DFT results

* IrSrGe2 (space group R-3m), under biaxial strain of +2.25% in the (0001) plane: HSE12s (remark: without LO-TO splitting) highest zone-center phonon frequency 185 cm-1
* GaCu4Y (space group Cmmm): PET-OMAD-S (machine-learned potential) (remark: without LO-TO splitting) highest zone-center phonon frequency 273 cm-1
* Zn4HgSTe4 (space group R3m), under uniaxial strain of -0.5% in the [1-100] direction: DFT-PBEsol (remark: without LO-TO splitting) highest zone-center phonon frequency 302 cm-1
* Nb2MoN3 (space group P6_3/mmc): MACE-MPA-0 (machine-learned potential) (remark: without LO-TO splitting) highest zone-center phonon frequency 584 cm-1
* MgNiP (space group P4/nmm): DFT (LDA) (remark: without LO-TO splitting) highest zone-center phonon frequency 366 cm-1
* MgSiSb2 (space group I-42d): DFT-PBEsol (remark: without LO-TO splitting) highest zone-center phonon frequency 337 cm-1
* Zn3MgSe3Te (space group P3m1): DFT-HSE06 (remark: without LO-TO splitting) highest zone-center phonon frequency 303 cm-1
* Ba2O2Te (space group C2/m): DFT-HSE06 (remark: without LO-TO splitting) highest zone-center phonon frequency 933 cm-1
* PbZnAs2 (space group I-42d), P = 2 GPa: DFT-r2SCAN (remark: without LO-TO splitting) highest zone-center phonon frequency 248 cm-1
* ZrCaN2 (space group R-3m): DFT-PBEsol (remark: without LO-TO splitting) highest zone-center phonon frequency 603 cm-1
* BiAuPt6 (space group Fm-3m): DFT-PBEsol (remark: without LO-TO splitting) highest zone-center phonon frequency 171 cm-1
* Sn2Rh (space group I4/mcm): WC (remark: without LO-TO splitting) highest zone-center phonon frequency 225 cm-1
* In2Au (space group Fm-3m), under uniaxial strain of +1.6% in the [111] direction: DFT-r2SCAN (remark: without LO-TO splitting) highest zone-center phonon frequency 118 cm-1
* SnPt2Sc (space group P4/mmm): PET-OMat-S (machine-learned potential) (remark: without LO-TO splitting) highest zone-center phonon frequency 203 cm-1
* ZnGa2GeO6 (space group R3): DFT-r2SCAN (remark: without LO-TO splitting) highest zone-center phonon frequency 703 cm-1
* Al2Ni3Ca (space group P6/mmm): vdW-DF3-opt1 (remark: without LO-TO splitting) highest zone-center phonon frequency 393 cm-1
* Zn2IrMg (space group P4/mmm): SevenNet-0 (machine-learned potential) (remark: without LO-TO splitting) highest zone-center phonon frequency 265 cm-1
* K4H2ClBr (space group P2/m), -1.5% biaxial strain in the (001) plane: DFT-r2SCAN (remark: without LO-TO splitting) highest zone-center phonon frequency 636 cm-1
* rock-salt InSe (space group Fm-3m), uniaxial [001] strain of +3%, laterally clamped: DFT-HSE06 (remark: without LO-TO splitting) highest zone-center phonon frequency 91 cm-1; vs experiment: unstrained InSe (γ (3R), R3m): highest zone-centre phonon = 225 cm⁻¹ (single crystal, A1 nonpolar mode, Raman scattering)
* Na6K3As2P (space group Immm), under biaxial strain of -1.5% in the (010) plane: DFT-PBEsol (remark: without LO-TO splitting) highest zone-center phonon frequency 207 cm-1
* GaAs, applied [001]–[110] shear of +2.25%: DFT-r2SCAN (remark: without LO-TO splitting) highest zone-center phonon frequency 268 cm-1; vs experiment: unstrained GaAs (F-43m): highest zone-centre phonon = 269 cm⁻¹ (far-infrared ellipsometry)
* SnBaF4 (space group Amm2): PET-MAD-S 1.6 (machine-learned potential) (remark: without LO-TO splitting) highest zone-center phonon frequency 350 cm-1; vs experiment: SnBaF4 (P4/nmm): highest zone-centre phonon = 467 cm⁻¹ (powder, Raman at ambient pressure)
* IO2F (space group Cc), under biaxial strain of +1% in the (010) plane: rVV10 (remark: without LO-TO splitting) highest zone-center phonon frequency 818 cm-1
* Y4Se3S3 (space group Pmc2_1), in the unit cell of La4Se3S3: DFT-PBEsol (remark: without LO-TO splitting) highest zone-center phonon frequency 267 cm-1
* TiPbLa2O6 (space group R-3): MACE-MPA-0 (machine-learned potential) (remark: without LO-TO splitting) highest zone-center phonon frequency 611 cm-1
* Ni4Mn (space group Immm): MACE-MPA-0 (machine-learned potential) (remark: without LO-TO splitting) highest zone-center phonon frequency 231 cm-1
* AlZnTa2 (space group I4/mmm): DFT-HSE06 (remark: without LO-TO splitting) highest zone-center phonon frequency 309 cm-1
* SnPtCa (space group P4/nmm): SevenNet-l3i5 (machine-learned potential) (remark: without LO-TO splitting) highest zone-center phonon frequency 169 cm-1
* TiHfGe2C4 (space group P3m1): DFT-r2SCAN (remark: without LO-TO splitting) highest zone-center phonon frequency 756 cm-1
* Pt2TiS2Se4 (space group Cm): rVV10 (remark: without LO-TO splitting) highest zone-center phonon frequency 375 cm-1
* AgCo2Ti2 (space group Immm): DFT-r2SCAN (remark: doubtful; without LO-TO splitting) highest zone-center phonon frequency 333 cm-1
* LuLaS3 (space group Cmcm): DFT-PBEsol (remark: without LO-TO splitting) highest zone-center phonon frequency 353 cm-1